Q: What does vdW-DF-C09 give for Pt_{Al} (site 1 of 3) in orthorhombic Al₄CO₄ in Cmc2₁ (1 in every 24 substituted)?
A: The net spin magnetisation per cell is 1 μB and the highest spin magnetic moment among all atomic sites is 0.341 μB.

Q: What does HSE06 give for Pb_{Sc} (site 3 of 4) in monoclinic Al₂GaSc₄N₇ in Cm (1 in every 12 substituted) (remark: doubtful: it includes the strain energy of another functional's geometry)?
A: The substitution energy is 8.82 eV.

Task: estimate the r²SCAN result for the (100) surface plane of tetragonal PdCo₃ in I4/mmm (t_film = 5.4 Å).
Answer: total magnetic moment per atom 1.57 Bohr magnetons per atom

Q: What does optB86b-vdW give for tetragonal HgS in P4₂/mnm?
A: The calculated energy separation between the highest filled and lowest empty states is 0.000 eV.

Task: estimate the GAM result for the (100) surface plane of orthorhombic GaIn₄As₄Sb in Imm2 (t_film = 8.6 Å) (remark: doubtful: it includes the strain energy of another functional's geometry).
Answer: surface energy γ 0.35 J/m^2

Task: estimate the PBEsol result for the (001) surface plane of tetragonal Cu₄YP₂ in P4₂/mnm (t_film = 7.5 Å).
Answer: vacuum work function 4.00 eV

Q: What does PBEsol give for the (111) surface plane of cubic In₂Rh in Fm-3m (t_film = 7.2 Å)?
A: The electronic density of states near the Fermi level (within about 0.2 eV) is 0.640 states/eV per atom.

Task: estimate the HSE06 result for the (11-20) surface plane of rhombohedral AlCu₆Co in R-3m (t_film = 4.0 Å).
Answer: total magnetic moment per atom 0.22 Bohr magnetons per atom

Q: What does PBEsol+D3(BJ) give for the (010) surface plane of monoclinic Zn₂HgCdTe₄ in Cm (t_film = 11.1 Å)?
A: The CBM depth below vacuum is 3.78 eV.

Task: estimate the HSE06 result for N substituting for C (next to 3 Hf and 3 Ti) in HfTi3C2Se2 in P3m1 (1 in 8) (remark: doubtful: it includes the strain energy of another functional's geometry).
Answer: substitution energy -1.11 eV

Q: What does MACE-MPA-0 (machine-learned potential) give for Cd substituting for Hg (site 5 of 5) in Hg5Zn2Se2Te5 in Cm (1 in 15)?
A: The substitution energy is -0.61 eV.

Q: What does PBEsol give for V_{Nb}⁰ in tetragonal Al₂Pd₉Nb in P4/mmm (48-atom supercell) (remark: doubtful: the cells may differ in a second way, such as a distortion that only some of them made, so their differences needn't come from the stated change)?
A: The electronic density of states near the Fermi level (within about 0.4 eV) is 0.577 states/eV per atom.

Task: estimate the HSE06 result for the (100) surface plane of orthorhombic CuAsSe in Pnma (t_film = 11.6 Å) (remark: doubtful).
Answer: calculated Eg (direct) 0.296 eV

Q: What does r²SCAN give for Cuᵢ⁰ in tetragonal MnCuTe₂ in P-4m2 (32-atom supercell)?
A: The electronic density of states near the Fermi level (within about 0.4 eV) is 0.402 states/eV per atom, the electron spin polarization in an energy window around EF is 69.49 %, the net spin magnetisation per cell is 33 μB and the highest spin magnetic moment among all atomic sites is 4.313 μB.

Task: estimate the HISS result for Co_{Zn} (12-fold site) in cubic Zn₃Hf₃N in Fd-3m (1 in every 12 substituted).
Answer: electronic density of states near the Fermi level (within about 0.4 eV) 0.430 states/eV per atom

Q: What does rVV10 give for a freestanding sheet of triclinic Sb₂SeTe₂ in P-1 (layer count 1)?
A: The calculated Eg (direct) is 0.864 eV.
Measurements on bulk Sb2SeTe2 (R-3m) find a band gap of 0.34 eV (296 K, optical transmission).

Task: estimate the LDA result for V_{As}⁰ (site 2 of 2) in monoclinic Hg₂AsCl₂ in C2/m (40-atom supercell) (remark: doubtful).
Answer: net spin magnetisation per cell 0.106 μB and highest spin magnetic moment among all atomic sites 0.009 μB

Q: What does LDA give for a neutral Ge-on-Se antisite (site 3 of 5) in Ge7SSe5Te in Cm (42-atom cell)?
A: The calculated largest energy gap near the Fermi level is 0.224 eV and the calculated energy separation between the highest filled and lowest empty states is 0.000 eV.

Q: What does LDA give for the (100) surface plane of orthorhombic Rh₃MnSc₂ in Cmmm (t_film = 6.5 Å) (remark: doubtful: it includes the strain energy of another functional's geometry)?
A: The surface energy γ is 2.28 J/m^2.

Task: estimate the PBEsol result for CoPtSi in F-43m.
Answer: bulk modulus B0 222 GPa

Task: estimate the r²SCAN result for the (010) surface plane of monoclinic MoNaO₃F in P2₁/m (t_film = 7.4 Å).
Answer: calculated band gap 3.57 eV

Q: What does PBEsol give for tetragonal Sn₂YMg in I4/mmm?
A: The electronic density of states near the Fermi level (within about 0.2 eV) is 0.421 states/eV per atom and the average electron speed at the Fermi level is 6.375 10⁵ m/s.

Task: estimate the r2SCAN-L result for Sn substituting for Al in GaAl2C in P63/mmc (1 in 36).
Answer: electronic density of states near the Fermi level (within about 0.4 eV) 0.200 states/eV per atom

Q: What does PBEsol give for Cu_{Ni} in half-Heusler BiNiZr (1 in every 8 substituted) (remark: doubtful: the cell may not be fully relaxed)?
A: The electronic density of states near the Fermi level (within about 0.4 eV) is 0.713 states/eV per atom.